Measurements on unstrained TiSe2 (P-3m1) find a volume of 21.80 Å³/atom (diffraction).
Q: What does r2SCAN+D3(BJ) give for 1T-TiSe2 (P-3m1) (+1.2% uniaxial strain along [11-20])?
A: The V/N is 22 Å^3/atom.

Task: estimate the DFT-HSE06 result for TiMo2RuN2 (Imm2).
Answer: V/N 12 Å^3/atom

Task: estimate the r2SCAN+D3(BJ) result for cubic sodium silver selenide NaAgSe (F-43m).
Answer: V/N 22 Å^3/atom

Task: estimate the vdW-DF3-opt2 result for tetragonal HfTiAg intermetallic (P4/nmm).
Answer: V/N 18 Å^3/atom

Task: estimate the HSEsol result for In2BiSb (P4mm).
Answer: V/N 29 Å^3/atom

Experiment gives BiVO4 (Pbcn) a volume of 13.46 Å³/atom (diffraction).
Task: estimate the r2SCAN+SOC result for BiVO4 (C2).
Answer: V/N 16 Å^3/atom

Task: estimate the HISS result for triclinic cesium copper fluoride Cs3CuF6 (P-1) (under an applied pressure of 2 GPa).
Answer: V/N 19 Å^3/atom

Task: estimate the SOGGA result for tetragonal silver zinc lead sulfide Ag2ZnPbS4 (I-4) (-1.5% (001) biaxial strain).
Answer: V/N 23 Å^3/atom

Task: estimate the DFT-PBEsol result for triclinic BiBrCl5Li2Rb (P1).
Answer: V/N 30 Å^3/atom

Q: What does PET-OMAD-S (machine-learned potential) give for cubic CaCuAgIn intermetallic (F-43m)?
A: The V/N is 19 Å^3/atom.

Q: What does DFT-r2SCAN give for rhombohedral SSe3Sn5Te (R3m)?
A: The V/N is 28 Å^3/atom.

Q: What does MACE-MPA-0 (machine-learned potential) give for orthorhombic magnesium tin oxide MgSnO3 (Pnma)?
A: The V/N is 11 Å^3/atom.

Measurements on Co (Fm-3m) find a volume of 11.13 Å³/atom (291 K, diffraction).
Task: estimate the HSE12 result for cubic Co (Pm-3n).
Answer: V/N 12 Å^3/atom

Q: What does DFT-PBEsol give for tetragonal strontium silver gallium nitride SrAgGaN (P4/nmm)?
A: The V/N is 18 Å^3/atom.

Q: What does r2SCAN+rVV10 give for monoclinic AgGaHg2SSe3 (Cm)?
A: The V/N is 26 Å^3/atom.

When SrZnO2 (Pnma) is measured, the volume is 13.90 Å³/atom (diffraction).
Task: estimate the vdW-DF3-opt2 result for trigonal strontium zinc oxide SrZnO2 (P3121).
Answer: V/N 15 Å^3/atom